{"compound": "Rb5AgO2Te", "space_group": "#123", "method": "DFT (PBEsol)", "atomic volume [A^3/atom]": 33.2}
{"compound": "BaSr2CaSe4", "space_group": "#65", "system": "+0.75% biaxial strain in the (010) plane", "method": "PET-OMAD-S (machine-learned potential)", "atomic volume [A^3/atom]": 30.3}
{"compound": "TiTaNbIr", "space_group": "F-43m", "system": "-1% biaxial strain in the (001) plane", "method": "WC", "atomic volume [A^3/atom]": 15.8}
{"compound": "In2Al2P3As", "space_group": "#160", "system": "-1.5% biaxial strain in the (0001) plane", "method": "DFT (r2SCAN)", "atomic volume [A^3/atom]": 23.1}
{"compound": "Au3GaAlSb5", "space_group": "#160", "method": "DFT (PBEsol)", "atomic volume [A^3/atom]": 28.6}
{"compound": "LiIrIn2", "space_group": "#225", "method": "DFT (LDA)", "atomic volume [A^3/atom]": 16.2, "observed": "volume 16.88 Å³/atom (diffraction)"}
{"compound": "2H-tungsten diselenide", "method": "GFN1-xTB (tight binding)", "remark": "doubtful: it relaxed to a cell whose proportions differ from the given one's by over 8%", "atomic volume [A^3/atom]": 18.8, "observed": "volume 20.26 Å³/atom (diffraction)"}
{"compound": "Ca2SSe", "space_group": "#123", "system": "-0.75% biaxial strain in the (001) plane", "method": "DFT (r2SCAN)", "atomic volume [A^3/atom]": 24.4}
{"compound": "Ga5P2As2Sb", "space_group": "#160", "system": "at 1.5 GPa", "method": "DFT (PBEsol)", "atomic volume [A^3/atom]": 22.3}
{"compound": "chalcopyrite copper gallium diselenide", "method": "DFT (LDA)", "atomic volume [A^3/atom]": 21.0, "observed": "volume 21.76 Å³/atom (293 K, diffraction)"}
{"compound": "Ti4GeSi", "space_group": "#97", "method": "r2SCAN+rVV10", "atomic volume [A^3/atom]": 15.7}
{"compound": "Si4GeSn3", "space_group": "P2", "method": "PET-MAD-S 1.6 (machine-learned potential)", "atomic volume [A^3/atom]": 25.6}
{"compound": "Zr3TiSi4", "space_group": "#8", "method": "hybrid DFT (HSE06)", "atomic volume [A^3/atom]": 16.8}
{"compound": "Mg4ZnO5", "space_group": "#87", "system": "+1.5% biaxial strain in the (100) plane", "method": "DFT (PBEsol)", "atomic volume [A^3/atom]": 9.6}
{"compound": "rock-salt cadmium selenide", "system": "at 2 GPa", "method": "hybrid DFT (HSE06)", "atomic volume [A^3/atom]": 22.4, "observed": "CdSe (P63mc) at ambient pressure: volume 28.05 Å³/atom (diffraction)"}
{"compound": "Zn2HfO4", "space_group": "#74", "method": "r2SCAN+rVV10", "atomic volume [A^3/atom]": 11.6}
{"compound": "Cs2CdSnCl6", "space_group": "Fm-3m", "method": "PET-OMat-S (machine-learned potential)", "atomic volume [A^3/atom]": 32.9}
{"compound": "Na2ScBO4", "space_group": "#82", "method": "optPBE-vdW", "atomic volume [A^3/atom]": 12.1}
{"compound": "MgCd4ZnTe6", "space_group": "#156", "method": "DFT (PBEsol)", "atomic volume [A^3/atom]": 33.0}
{"compound": "Zn2CdHgS3Se", "space_group": "#6", "method": "hybrid DFT (HSE06)", "atomic volume [A^3/atom]": 23.5}
{"compound": "ZnSO4 (zinc sulfate)", "space_group": "#82", "method": "PET-MAD-S 1.6 (machine-learned potential)", "atomic volume [A^3/atom]": 14.8, "observed": "ZnSO4 (Pnma): volume 11.55 Å³/atom (diffraction)"}
{"compound": "ScCu2", "space_group": "P6/mmm", "method": "OFR2", "atomic volume [A^3/atom]": 15.3}
{"compound": "magnesium metagermanate ilmenite", "system": "-2% uniaxial strain along [0001]", "method": "AM05", "atomic volume [A^3/atom]": 9.7, "observed": "unstrained MgGeO3 (R-3): volume 9.67 Å³/atom (diffraction)"}
{"compound": "In4AlGaP2As4", "space_group": "#8", "system": "-1.5% biaxial strain in the (001) plane", "method": "PET-MAD-S 1.6+D3(BJ) (machine-learned potential)", "atomic volume [A^3/atom]": 24.7}
{"compound": "Sr2SeI2", "space_group": "#164", "method": "PET-OMAD-S+D3(BJ) (machine-learned potential)", "atomic volume [A^3/atom]": 35.2}
{"compound": "Ar (argon)", "space_group": "#223", "system": "at 6 GPa", "method": "HSE06+D3", "atomic volume [A^3/atom]": 25.8}
{"compound": "BaInP", "space_group": "#156", "method": "BLYP+D3", "atomic volume [A^3/atom]": 32.4}
{"compound": "NaGeSb", "space_group": "#156", "method": "DFT (LDA)", "atomic volume [A^3/atom]": 26.2}
{"compound": "TaMo5", "space_group": "#65", "method": "hybrid DFT (HSE06)", "atomic volume [A^3/atom]": 15.8}
{"compound": "Cd2HgMnS4", "space_group": "#160", "method": "DFT (r2SCAN)", "remark": "not the ground state", "atomic volume [A^3/atom]": 24.8}
{"compound": "MgCdZn3S5", "space_group": "#160", "system": "+1% uniaxial strain along [1-100]", "method": "DFT (r2SCAN)", "atomic volume [A^3/atom]": 21.4}
{"compound": "BiSbIn2O6", "space_group": "Pmn21", "system": "-1% uniaxial strain along [001]", "method": "DFT (r2SCAN)", "atomic volume [A^3/atom]": 13.6}